Simulation summary

compound & symmetry & system & theory & remark & result & observed \\
\hline
ordered AlAs$_{0.5}$P$_{0.5}$(11$\bar{2}$0) slab & P3m1 & 3.9 Å film & LDA & - & mean distance to the closest neighbouring atom 2.325 angstrom; film thickness (nucleus to nucleus) 2.515 angstrom; min. internuclear distance 2.285 angstrom & - \\
m-ZrO$_{2}$(010) slab & - & 5.2 Å film & PBE & - & electron affinity (EA) 1.73 eV & ZrO2 (phase not stated): electron affinity 2.07 eV \\
Sc3C2F & P-3m1 & (11-20) surface, 6.6 Å film & vdW-DF2 & - & ionization potential (IP) 3.01 eV & - \\
SrMgHfTiO$_{6}$ & Pmm2 & - & SevenNet-l3i5 (machine-learned potential) & - & bulk modulus K 87 GPa & - \\
WMoO6 & Pm & - & rev-vdW-DF2 & doubtful: it includes the strain energy of another functional's geometry & heat of formation -2.15 eV atom⁻¹ & - \\
Ga$_{3}$PAs$_{2}$(10$\bar{1}$0) slab & P6$_{3}$mc & 6.8 Å film & r²SCAN+D3(BJ) & doubtful: it includes the strain energy of another functional's geometry & surface energy 0.79 J/m2 & - \\
B2 LuAu & Pm-3m & neutral Lu-on-Au antisite, 32-atom cell & PBE & - & mean radial displacement of the defect's first coordination shell (positive outward) 0.140 angstrom; maximum host-atom displacement 0.242 angstrom & - \\
Li$_{2}$TaPO$_{6}$ & R3 & neutral P vacancy, 40-atom cell, from the pure elements & SevenNet-0+D3(BJ) (machine-learned potential) & - & ΔE$_{f}$ 13.70 eV & - \\
CsAg$_{3}$S$_{2}$(100) slab & C2/m & 21.9 Å film & PBE+D4 & doubtful: it includes the strain energy of another functional's geometry & surface energy 0.65 J/m2 & - \\
ordered AlAs$_{0.75}$P$_{0.25}$ & Pm$\bar{3}$m & - & PET-OMat-S (machine-learned potential) & - & volume 18.0 Å³ per atom & - \\
ordered Hf$_{0.5}$Ti$_{1.5}$N & Amm2 & - & PET-OMAD-S (machine-learned potential) & - & frequency of the lowest Γ-point optical mode (negative values denote imaginary frequencies) 95.71 1/cm & - \\
NbCo$_{2}$ & I4$_{1}$/amd & - & MACE-MPA-0 (machine-learned potential) & - & volume 12.8 Å³ per atom & NbCo2 (Fd-3m): volume 12.95 Å³/atom (diffraction) \\
Th$_{3}$Co$_{3}$Sn$_{2}$Pb & Amm2 & - & AM05 & doubtful: it includes the strain energy of another functional's geometry & heat of formation -0.48 eV atom⁻¹ & - \\
RuCo$_{3}$Si$_{4}$ & R3 & Bi-for-Si substitution (next to 5 Co, 2 Ru and 6 Si), 6.25% Bi & PBE & - & D(E) averaged from about 0.4 eV below to about 0.4 eV above E$_{F}$ 0.509 states/eV per atom; spin polarisation near the Fermi level -21.11 %; cell spin magnetic moment 2.83 μB; largest local spin magnetic moment μ$_{spin}$ 0.346 μB & - \\
Ga5P2As2Sb & R3m & (11-20) surface, 6.1 Å film & PBE & - & calculated E$_{gap}$ 0.37 eV & - \\
TaMoS$_{4}$ & P$\bar{6}$m2 & neutral Ta-on-Mo antisite, 24-atom cell, from the pure elements & PBE+D3(BJ) & - & ΔE$_{f}$ -0.54 eV & - \\
SnHfGe$_{2}$(11$\bar{2}$0) slab & R3m & 13.0 Å film & r2SCAN & doubtful: the cells may differ in a second way, such as a distortion that only some of them made, so their differences needn't come from the stated change & D(E) averaged from about 0.2 eV below to about 0.2 eV above E$_{F}$ 0.420 states/eV per atom & - \\
MgHgSe2 & P3m1 & neutral Mg interstitial, 36-atom cell, from the pure elements & SevenNet-0+D3(BJ) (machine-learned potential) & - & ΔE$_{f}$ -0.81 eV & - \\
Cu2CdO4 & I41/amd & - & HSEsol & - & calculated widest gap in the density of states around E$_{F}$ 2.191 eV; calculated HOMO-LUMO gap 2.191 eV & - \\
SnSi$_{2}$Ge$_{3}$(11$\bar{2}$0) slab & P3m1 & 6.1 Å film, hydrogen-capped & PBEsol & - & γ (relative to bulk and molecular H$_{2}$) 0.270 J/m2 & - \\
ordered MoSe$_{0.5}$Te$_{1.5}$ & Pmm2 & - & PBE & doubtful & harmonic mean of the directional hole effective masses 1.396 m₀ & - \\
ordered SnS$_{1.75}$Se$_{0.25}$ & Pm & neutral S vacancy (site 7 of 7), 24-atom cell, from the pure elements & PET-OMat-S+D3(BJ) (machine-learned potential) & - & ΔE$_{f}$ 1.73 eV & - \\
PtCu$_{2}$(001) slab & Immm & 11.9 Å film & PBE & - & D(E) averaged from about 0.2 eV below to about 0.2 eV above E$_{F}$ 0.516 states/eV per atom & - \\
ordered PbTe$_{0.5}$S$_{0.5}$(11$\bar{2}$0) slab & R$\bar{3}$m & 4.4 Å film & HSE06 & - & electron affinity (EA) 3.10 eV & - \\
Ru$_{2}$Co$_{3}$Si$_{5}$ & P4/mmm & neutral Co-on-Si antisite (site 3 of 3), 40-atom cell & PBEsol & - & mean radial displacement of the defect's first coordination shell (positive outward) 0.027 angstrom; maximum host-atom displacement 0.154 angstrom & - \\
AgCuBr2 & P3m1 & (11-20) surface, 8.3 Å film & PBE & - & ionization potential (IP) 5.29 eV & - \\
Cd2Zn2Se3Te & Cm & - & Stillinger-Weber (force field) & - & isotropic shear modulus μ (Hill approximation) 28.88 GPa; Hill-averaged Young's modulus 74.70 GPa; Poisson's ratio (Hill) 0.293; isotropic aggregate V$_{P}$ 4.186 km/s; shear sound speed (polycrystalline) 2.264 km/s; Debye temperature from elastic constants 252.2 K & - \\
In$_{3}$GaN$_{3}$As & Amm2 & - & PBEsol & - & volume 17.1 Å³ per atom & - \\
ordered Sr$_{0.5}$Ca$_{0.5}$ & P4/mmm & - & WC & doubtful: it includes the strain energy of another functional's geometry & mixing enthalpy (reference states: Ca and Sr, both in space group Fm$\bar{3}$m) 15.64 meV per atom & - \\
HfN(10$\bar{1}$0) slab & P6$_{3}$/mmc & 10.9 Å film & rVV10 & - & D(E) averaged from about 0.2 eV below to about 0.2 eV above E$_{F}$ 0.385 states/eV per atom & - \\
wurtzite MgTe(10$\bar{1}$0) slab & - & 16.0 Å film & PBEsol & - & ionization potential (IP) 5.95 eV & - \\
Ta$_{2}$NbTe$_{6}$(010) slab & C2/m & 3.6 Å film & PET-MAD-S 1.6 (machine-learned potential) & - & surface energy 0.37 J/m2 & - \\